First-principles data

Measurements on WS2 (P63/mmc) find a highest zone-centre phonon of 438 cm⁻¹ (at 300 K, by infrared reflectance, on a pressed pellet). At the PET-OMAD-S+D3(BJ) (machine-learned potential) level, 3R-WS₂ (remark: without LO-TO splitting) shows a top optical phonon of 431 cm⁻¹.

At the PET-MAD-S 1.6 (machine-learned potential) level, ordered In₀.₇₅Ga₀.₂₅S (#121) (remark: without LO-TO splitting) shows a top optical phonon of 357 cm⁻¹.

At the PET-OMat-S (machine-learned potential) level, the cobalt ruthenium silicide Co₂RuSi (#225) (remark: without LO-TO splitting) shows a top optical phonon of 256 cm⁻¹.

According to MACE-MPA-0 (machine-learned potential), AuInAsCl (#160) (remark: without LO-TO splitting) has a top optical phonon of 227 cm⁻¹.

As measured, GeO2 (rutile, P42/mnm) has a highest zone-centre phonon of 870 cm⁻¹ (B2g Raman). At the SevenNet-0+D3(BJ) (machine-learned potential) level, GeO2 (I41/amd) (remark: without LO-TO splitting) shows a top optical phonon of 825 cm⁻¹.

At the SevenNet-l3i5 (machine-learned potential) level, SrHg2CO (P3m1) (remark: without LO-TO splitting) shows a top optical phonon of 461 cm⁻¹.

At the DFT (r2SCAN) level, B₃PAs₂ (#44) (+0.8% equibiaxial strain in (100)) (remark: without LO-TO splitting) shows a top optical phonon of 762 cm⁻¹.

As measured, Mg2As2O7 (C2/m) has a highest zone-centre phonon of 1006 cm⁻¹ (powder, highest infrared absorption maximum). According to DFT-PBEsol, thortveitite-type Mg₂As₂O₇ (#12) (remark: without LO-TO splitting) has a top optical phonon of 972 cm⁻¹.

In experiments on unstrained P (orthorhombic A17 black phosphorus, Cmce), the highest zone-centre phonon is 467 cm⁻¹ (Raman). According to PBE+D3(BJ), P (Cmce) (+0.8% biaxial strain in the (010) plane) (remark: without LO-TO splitting) has a top optical phonon of 455 cm⁻¹.

At the DFT (r2SCAN) level, the hafnium hydride HfH₂ (#139) (same cell size and shape as TiH₂) (remark: without LO-TO splitting) shows a top optical phonon of 1644 cm⁻¹.

At the PET-OMat-S (machine-learned potential) level, NaAsSeTe (#156) (remark: without LO-TO splitting) shows a top optical phonon of 240 cm⁻¹.

At the MACE-MPA-0 (machine-learned potential) level, ordered Sn₀.₅Si₀.₅C (#115) (-1.5% equibiaxial strain in (110)) (remark: without LO-TO splitting) shows a top optical phonon of 651 cm⁻¹.

According to PET-OMat-S (machine-learned potential), tetrataenite (FeNi) (+2% (001) biaxial strain, out-of-plane dimension fixed) (remark: without LO-TO splitting) has a top optical phonon of 262 cm⁻¹.

As measured, unstrained MoS2 (P63/mmc) has a highest zone-centre phonon of 470 cm⁻¹ (300 K, infrared reflectivity). According to PBE+D3(BJ), 3R-MoS₂ (#160) (+0.75% equibiaxial strain in (0001)) (remark: without LO-TO splitting) has a top optical phonon of 460 cm⁻¹.

According to MACE-MPA-0 (machine-learned potential), CdCuSSe (#25) (remark: without LO-TO splitting) has a top optical phonon of 258 cm⁻¹.

At the MACE-MPA-0 (machine-learned potential) level, intermetallic TiVFe₂ (#123) (remark: without LO-TO splitting) shows a top optical phonon of 325 cm⁻¹.

At the DFT-PBEsol level, cubic CsPbI₃ (P = 4 GPa) (remark: without LO-TO splitting) shows a top optical phonon of 137 cm⁻¹.

According to MACE-MPA-0 (machine-learned potential), intermetallic NbMo (#65) (-2% equibiaxial strain in (001)) (remark: without LO-TO splitting) has a top optical phonon of 228 cm⁻¹.

According to PET-OMat-S (machine-learned potential), Sc₂SbFeO₆ (#8) (remark: without LO-TO splitting) has a top optical phonon of 683 cm⁻¹.

According to PET-OMat-S (machine-learned potential), the calcium titanium iron oxide Ca₂TiFeO₆ (#123) (remark: without LO-TO splitting) has a top optical phonon of 684 cm⁻¹.

At the PET-MAD-S 1.6 (machine-learned potential) level, the zinc indium aluminum oxide Zn₃InAlO₆ (#160) (+2% strain along [0001], no Poisson relaxation) (remark: without LO-TO splitting) shows a top optical phonon of 685 cm⁻¹.

At the PBE+D3(BJ) level, the cadmium chloride CdCl₂ (#115) (remark: without LO-TO splitting) shows a top optical phonon of 235 cm⁻¹.

At the DFT (LDA) level, a two-dimensional (2D) nanosheet of tin selenide SnSe₂ (isotropic in-plane strain of -1.2%) (remark: without LO-TO splitting) shows a top optical phonon of 269 cm⁻¹.

Experiment gives Pb0.8Sn0.2Se (alloy, Fm-3m) a highest zone-centre phonon of 49 cm⁻¹ (film, 300 K, infrared reflectance). At the SevenNet-l3i5 (machine-learned potential) level, the lead tin selenide Pb₄SnSe₅ (#139) (remark: without LO-TO splitting) shows a top optical phonon of 134 cm⁻¹.

At the PET-OMat-S (machine-learned potential) level, Ag2Ni3P (R-3m) (remark: without LO-TO splitting) shows a top optical phonon of 336 cm⁻¹.

At the DFT-PBE level, CaCdAsI (#187) (remark: without LO-TO splitting) shows a top optical phonon of 215 cm⁻¹.

According to MACE-MPA-0 (machine-learned potential), the silver zinc titanium oxide Ag₂ZnTiO₄ (#164) (remark: without LO-TO splitting) has a top optical phonon of 556 cm⁻¹.

At the PET-OMAD-S (machine-learned potential) level, the hafnium niobium nitride HfNbN₂ (#187) (remark: without LO-TO splitting) shows a top optical phonon of 621 cm⁻¹.

At the MACE-MPA-0 (machine-learned potential) level, the potassium strontium tin chloride K₂SrSnCl₆ (#123) (remark: without LO-TO splitting) shows a top optical phonon of 263 cm⁻¹.

At the PET-OMat-S (machine-learned potential) level, the hafnium tungsten vanadium oxide HfWV₂O₈ (#35) (remark: without LO-TO splitting) shows a top optical phonon of 837 cm⁻¹.

According to optB88-vdW, intermetallic TiAl₃ (#65) (remark: without LO-TO splitting) has a top optical phonon of 350 cm⁻¹.

According to CHGNet 0.3.0 (machine-learned potential), rock-salt LaAs (Fm-3m) (-3.6% biaxial strain in the (001) plane, other dimensions held) (remark: without LO-TO splitting) has a top optical phonon of 108 cm⁻¹.